Calculated properties

Q: What does DFT-PBEsol give for MgHfPd2 [P4/mmm]?
A: The ⟨ρλ⟩ (orientational average) is 9.363 10⁻¹⁶ Ω m², the ρλ perpendicular to the c-axis is 10.17 10⁻¹⁶ Ω m², the c-axis resistivity scaling figure of merit (ρ0λ) is 8.081 10⁻¹⁶ Ω m², the ν_VRH is 0.340, the longitudinal sound velocity vl (polycrystalline) is 3.922 km/s and the S-wave velocity of the polycrystalline material is 1.934 km/s.

Task: estimate the DFT-PBEsol result for hexagonal PtNi5 [P-6m2] (+1.5% biaxial strain in the (0001) plane).
Answer: lattice strain Δd/d0 of the (0001) planes -1.280 %

Measurements on unstrained ZrS2 (P-3m1) find a highest zone-centre phonon of 335 cm⁻¹ (Raman at room temperature).
Q: What does rVV10 give for hexagonal zirconium(IV) sulfide (ZrS2) [P63mc] (+3% uniaxial strain along [11-20]) (remark: without LO-TO splitting)?
A: The highest Γ-point phonon frequency is 323 1/cm.

Experimentally, unstrained AgInO2 (3-layer polytype, R-3m) has a smallest direct gap of 3.0 eV (powder, diffuse reflectance).
Task: estimate the DSH result for delafossite AgInO2 [R-3m] (-1% uniaxial strain along [11-20]).
Answer: calculated minimum direct energy gap 3.285 eV

Task: estimate the r2SCAN+D3(BJ)-ATM result for monoclinic ordered Mg0.5Cd0.5HOF [Pm].
Answer: calculated minimum direct energy gap 3.618 eV

Task: estimate the WC result for inverse Heusler Ti2CoAl.
Answer: net spin moment 0.5 μ_B/atom

Q: What does PBEsol0+SOC give for tetragonal Sr2Li2SSeF2 [P4mm]?
A: The calculated energy band gap is 4.8 eV.

Task: estimate the DFT-PBEsol result for orthorhombic ordered CaS0.25Se0.75 [Cmmm] (-2.4% biaxial strain in the (001) plane).
Answer: frequency of the lowest Γ-point optical mode (negative values denote imaginary frequencies) 83.79 1/cm, mean high-frequency relative permittivity 5.801 and directionally averaged long-wavelength refractive index 2.409

Q: What does PET-OMat-S (machine-learned potential) give for trigonal EuInAlGe2 [P3m1]?
A: The compression modulus is 51 GPa.

Q: What does DFT-r2SCAN give for monoclinic Ti6Al3CN2 [C2/m]?
A: The frequency of the lowest Γ-point optical mode (negative values denote imaginary frequencies) is 189.4 1/cm.

Task: estimate the RS-DDH result for monoclinic LaScTa2O8 [C2] (-2% biaxial strain in the (100) plane).
Answer: calculated minimum direct energy gap 5.877 eV

Q: What does r2SCAN+SOC give for tetragonal Fr3ScF6 [I4/m]?
A: The V/N is 23 Å3/atom.